Simulation summary

When SrSi2 (strontium disilicide) [P6/mmm] is calculated with DFT (PBE), the V/N is 23.2 Å^3/atom. Experimentally, SrSi2 (P4332) has a volume of 23.26 Å³/atom (diffraction).
When InSbNAs [P3m1] is calculated with PET-OMat-S (machine-learned potential), the V/N is 23.4 Å^3/atom.
We ran DFT-LDA on berthierite (FeSb2S4) (at 2 GPa) and found that its V/N is 18.3 Å^3/atom. As measured, FeSb2S4 (Pnma) at ambient pressure has a volume of 21.65 Å³/atom (diffraction).
We ran PET-OMAD-S (machine-learned potential) on Ag2HfBaSb4 [P4mm] and found that its V/N is 25.2 Å^3/atom.
When ordered CdS0.2Se0.4Te0.4 [R3m] is calculated with revPBE, the V/N is 32.0 Å^3/atom.
We ran DFT (PBEsol) on ordered Sn0.5Si0.5O2 [Cmmm] (-1% biaxial strain in the (001) plane) and found that its V/N is 9.8 Å^3/atom.
When Al3YLa2O9 [Cmmm] (-0.8% biaxial strain in the (001) plane) is calculated with DFT (PBE), the V/N is 10.7 Å^3/atom.
When MnTe [Cmcm] is calculated with DFT (PBEsol), the V/N is 21.2 Å^3/atom. In the lab, MnTe (P63/mmc) shows a volume of 25.70 Å³/atom (300 K, diffraction).
When ordered Mg0.5Cd0.5O [P4/mmm] is calculated with DFT-LDA, the V/N is 11.2 Å^3/atom.
We ran MACE-MPA-0 (machine-learned potential) on ordered Zr1.5Ti1.5InC [P-4m2] (+1.5% biaxial strain in the (001) plane) and found that its V/N is 17.6 Å^3/atom.
When WMoSe4 [P-6m2] is calculated with CHGNet 0.3.0+D3(BJ) (machine-learned potential), the V/N is 19.9 Å^3/atom.
We ran MACE-MPA-0 (machine-learned potential) on ordered Ge0.5Si3Sn0.5C3 [R3m] (-1% uniaxial strain along [11-20]) (remark: doubtful) and found that its V/N is 12.4 Å^3/atom.
When Zr2CN [R-3m] is calculated with DFT (PBE), the V/N is 12.6 Å^3/atom.
We ran r2SCAN meta-GGA on ordered CdS0.5Se0.25Te0.25 [Pm] and found that its V/N is 28.7 Å^3/atom.
We ran PBE+D3(BJ) on HgMgS2 [P3m1] and found that its V/N is 24.0 Å^3/atom.
We ran PET-OMAD-S (machine-learned potential) on L12 PbPt3 and found that its V/N is 16.8 Å^3/atom. Measurements on it find a volume of 16.71 Å³/atom (diffraction).
We ran DFT (PBEsol) on ordered NbAs0.5P0.5 [Imm2] (-0.75% biaxial strain in the (001) plane) and found that its V/N is 16.5 Å^3/atom.
When Fe2BSb [P2_1] (+2.25% biaxial strain in the (001) plane) is calculated with MACE-MPA-0 (machine-learned potential), the V/N is 14.2 Å^3/atom.
We ran DFT (PBEsol) on MoAl5 [R-3c] and found that its V/N is 15.2 Å^3/atom. In the lab, it shows a volume of 15.47 Å³/atom (diffraction).
When ZrSi2 [Fddd] (+3% biaxial strain in the (001) plane) is calculated with PET-OMAD-S (machine-learned potential), the V/N is 17.0 Å^3/atom. As measured, unstrained ZrSi2 (Cmcm) has a volume of 16.71 Å³/atom (diffraction).
We ran SevenNet-l3i5 (machine-learned potential) on PtSi (platinum silicide) [P2_13] and found that its V/N is 14.8 Å^3/atom. As measured, PtSi (Pnma) has a volume of 14.95 Å³/atom (diffraction).
When ZnSrF4 [Cmc2_1] is calculated with AM05, the V/N is 14.0 Å^3/atom. Experiment gives ZnSrF4 (I41/a) a volume of 14.42 Å³/atom (diffraction).
We ran MACE-MPA-0 (machine-learned potential) on CoP [Pnma] and found that its V/N is 11.3 Å^3/atom. When it is measured, the volume is 11.66 Å³/atom (diffraction).
We ran DFT (PBEsol) on SbNbO4 [Cmmm] and found that its V/N is 13.2 Å^3/atom. Experimentally, SbNbO4 (Pna21) has a volume of 13.47 Å³/atom (diffraction).